Calculations on Sr2Co2GeSi in P4mm (on the lattice of Sr2Rh2GeSi) with HSE06 yield a calculated energy band gap of 0.00 eV.
With GAM, we obtain for TiTa₂NiAl₈ in No. 69 (Fmmm chemical order, 100% hetero-pairs) a calculated energy band gap of 0.00 eV.
Measurements on BiCoO3 (tetragonal perovskite, P4mm) find a band gap of 1.7 eV (powder, soft X-ray emission and absorption). With PBEsol, we obtain for BiCoO₃ in No. 160 a calculated energy band gap of 0.00 eV.
With r2SCANh, we obtain for In₄Al₂Sb₃As₃ in No. 115 a calculated energy band gap of 0.68 eV.
Calculations on TiRuPtZn in No. 119 (in the TiCoPtZn lattice) with HSE06 yield a calculated energy band gap of 0.00 eV.
With HISS, we obtain for Ti₈Fe₆IrPt in No. 139 a calculated energy band gap of 0.00 eV.
Calculations on InGa₆Sb₇ in No. 146 with HSE06 yield a calculated energy band gap of 0.63 eV.
Calculations on Sc2SSe2 in C2/m with PBEsol yield a calculated energy band gap of 0.42 eV.